Crystal	Symmetry	Case	lab value	Functional	Remark	Result
MoPb₂	P6₂22, No. 180	-	-	PET-OMat-S (machine-learned potential)	-	atomic volume 22.5 Å³/atom
MgZnSn₂O₆	R3, No. 146	-	-	LDA	-	elastic modulus C13 103.5 GPa; elastic modulus C33 236.5 GPa; elastic modulus C44 56.62 GPa; Hill-averaged Poisson ratio 0.322; longitudinal sound velocity vl (polycrystalline) 6.457 km s⁻¹; aggregate shear-wave velocity VS 3.312 km s⁻¹
δ-MoN	P63mc	-0.75% biaxial strain in the (0001) plane	unstrained MoN (P63mc): band gap 0 eV (a metal, no gap)	rev-vdW-DF2	-	calculated bandgap 0.00 eV
orthorhombic perovskite BaPbO₃	-	-	volume 15.44 Å³/atom (diffraction)	PBEsol	-	atomic volume 16.1 Å³/atom
alpha-NaS	-	-	-	PBE+D3(BJ)	-	calculated direct band gap 1.681 eV
Sn4Ge3C	Pm	-	-	PBE	-	density of electronic states g(E) within roughly 0.2 eV on either side of the Fermi level 0.220 states/eV per atom
ordered Ga₁.₅Al₀.₅O₃	Cm, No. 8	+1% [001] uniaxial strain	Ga1.5Al0.5O3 (alloy, monoclinic beta, C2/m): band gap 5.15 eV (film, XPS energy loss onset)	PBE+D3(BJ)	-	calculated direct band gap 2.797 eV
Pt₂Pd₃Ge₂Si₃	P3m1, No. 156	at 10 gigapascals	-	WC	-	density of electronic states g(E) within roughly 0.2 eV on either side of the Fermi level 0.398 states/eV per atom
CsRbYTlCl₆	F4̄3m, No. 216	cell parameters taken from CsRbScTlCl₆	-	PBE0	-	calculated bandgap 5.24 eV
BaSrZr₂O₆	Fm3̄m, No. 225	-	-	SevenNet-0 (machine-learned potential)	-	compression modulus 155 GPa
WO3	Pm-3m	+0.75% biaxial strain in the (001) plane	-	BLYP	without LO-TO splitting	highest Γ-point phonon frequency 560 cm^-1
TaN	P6₃/mmc, No. 194	-	a = 3.048, c = 4.918 Å (diffraction); TaN (phase not stated): density 14.1 g/cm³ (X-ray density)	PBE	-	unit-cell parameter a 2.918 Å; unit-cell edge length c 5.913 Å; ρ 14.84 g/cc; mean nearest-neighbour distance 2.242 Å
In2AlAs3	P-3m1	-	-	PBEsol	-	atomic volume 21.1 Å³/atom
InAlSb2	P-4m2	-	-	PBEsol	-	unit-cell parameter a 4.481 Å; unit-cell edge length c 6.340 Å; ρ 5.026 g/cc; mean nearest-neighbour distance 2.716 Å
SnGe₇SSe₇	Pm, No. 6	uniaxial strain ∥ [001]: +1.5%, transverse dimensions constant	-	optB88-vdW	doubtful	electron band mass 0.33 m₀
NiB	P6₃/mmc, No. 194	biaxially strained by +1% in the (0001) plane	unstrained NiB (Cmcm): band gap 0 eV (metallic, no gap)	WC	-	calculated bandgap 0.00 eV
rock-salt TiC	Fm-3m	at 8 GPa	TiC (Fm-3m) at ambient pressure: volume 10.13 Å³/atom (diffraction)	LDA	-	atomic volume 9.4 Å³/atom
Sr₂ZrTiO₆	P4mm, No. 99	-	-	MACE-MPA-0 (machine-learned potential)	-	enthalpy of formation -3.32 eV/atom
KMgLaWO₆	F4̄3m, No. 216	-	-	PET-OMAD-S+D3(BJ) (machine-learned potential)	-	frequency of the lowest Γ-point optical mode (negative values denote imaginary frequencies) -170.0 cm^-1
Sn₃GeS₂Se₆	P3̄m1, No. 164	biaxially strained by -0.8% in the (0001) plane	-	PBE+D3(BJ)	-	unit-cell parameter a 3.712 Å; unit-cell edge length c 23.89 Å; ρ 5.631 g/cc; mean nearest-neighbour distance 2.648 Å; distance from selenium to the closest atom in its first coordination shell 2.605 Å; largest Se–ligand distance in the first coordination shell 2.698 Å
Mg₂AsI	R3m, No. 160	-	-	MACE-MPA-0 (machine-learned potential)	-	atomic volume 32.2 Å³/atom
NaLiAl₂O₄	Pc, No. 7	biaxially strained by -2% in the (100) plane	-	PBE	-	atomic volume 11.4 Å³/atom
MoFeB	Fmmm, No. 69	-	-	PBE	-	density of electronic states g(E) within roughly 0.4 eV on either side of the Fermi level 0.716 states/eV per atom; maximum site-projected spin moment 1.892 Bohr magnetons
Ca2HfSnO6	P4/mmm	on the lattice of Sr2HfSnO6	-	PBEsol	-	mean nearest-neighbour distance 2.200 Å; mean distance between the calcium site and the 12 closest atoms 2.885 Å